Computed values

Calculations on Ta_Mo^× in a sheet of MoTaS4 (36-atom supercell) with r²SCAN yield a work function of 6.1 eV.
With rev-vdW-DF2, we obtain for CdPSe3 [R-3, no. 148] a lattice constant a of 6.563 Å, a lattice constant c of 20.07 Å, a density of 5.061 g/cm³, a mean distance to the nearest neighbour of 2.341 Å and a mean spacing of the layers of 6.690 Å. In experiments on it, a = 6.512 Å (rhombohedral) and the density is 5.2 g/cm³ (rhombohedral, calculated from X-ray cell).
With DFT-LDA, we obtain for a hexagonal vanadium disilicide(0001) slab (10.6 Å thick film) a density of states within about 0.2 eV of the Fermi level of 0.828 states/eV per atom, a spin polarisation near the Fermi level of -2.80 % and a largest spin moment on one atom of 0.642 μB.
With r²SCAN, we obtain for AgCd [P4/mmm, no. 123] a volume of 19 Å³/atom. Measurements on AgCd (Pm-3m) find a volume of 18.46 Å³/atom (diffraction).
With r²SCAN, we obtain for the (100) surface of SnPtTe4 [C2/m] (16.4 Å film) a work function of 4.6 eV.
Calculations on Ga2InScO6 [R3, no. 146] with GGA-PBEsol yield a lattice constant a of 5.218 Å, a lattice constant c of 13.91 Å, a density of 6.001 g/cm³, a mean distance to the nearest neighbour of 2.005 Å and a mean distance from Ga to its 6 nearest neighbours of 2.026 Å.
With GGA-PBE, we obtain for FePbGeTaO6 [F-43m, no. 216] a volume of 12 Å³/atom.
With GGA-PBEsol, we obtain for V_O^× (site 6 of 6) in ZrHf3O8 [Pmm2, no. 25] (24-atom supercell) a calculated widest gap near the Fermi level of 2.580 eV and a calculated gap between filled and empty levels of 1.109 eV.
With GGA-PBEsol, we obtain for B substituting for Si (next to 4 Si) in GeSi2 [P3m1] (1 in 36) (remark: doubtful) a substitution energy of 0.6 eV.
Calculations on InGa3N4 [P3m1] with PET-OMat-S+D3(BJ) (machine-learned potential) yield a volume of 13 Å³/atom.
Calculations on V_N^× (site 2 of 2) in BN (boron nitride) [P-6m2, no. 187] (48-atom supercell) with GGA-PBE yield a net spin moment of the cell of 1 μB and a largest spin moment on one atom of 0.125 μB.
Calculations on a Co2Mg(10-10) slab [P63/mmc, no. 194] (12.3 Å thick film) with r²SCAN (remark: doubtful: it includes the strain energy of another functional's geometry) yield a surface energy of 1.6 J/m2.
With DFT-LDA, we obtain for the (001) surface plane of HfTiO4 (hafnium titanate) [P21/c, no. 14] (10.4 Å thick film) an electron affinity of 4.4 eV.
Calculations on AlAg [P4/mmm] with MACE-MPA-0 (machine-learned potential) yield a shear modulus (Hill average) of 13.85 GPa, a Young's modulus (Hill average) of 39.19 GPa, an energy of mixing from Ag and Al in the Fm-3m structure of -16.88 meV/atom, a Poisson's ratio (Hill average) of 0.415, a longitudinal speed of sound in a polycrystal of 3.775 km/s and a transverse speed of sound in a polycrystal of 1.440 km/s.
Calculations on a two-dimensional (2D) nanosheet of Ge2Sb4SeTe7 [Cm, no. 8] (thickness 1 layer) with r²SCAN (remark: doubtful) yield an ionization energy of 4.6 eV.
With GGA-PBE, we obtain for TaVN2 [P-6m2] a formation energy of -1.1 eV/atom.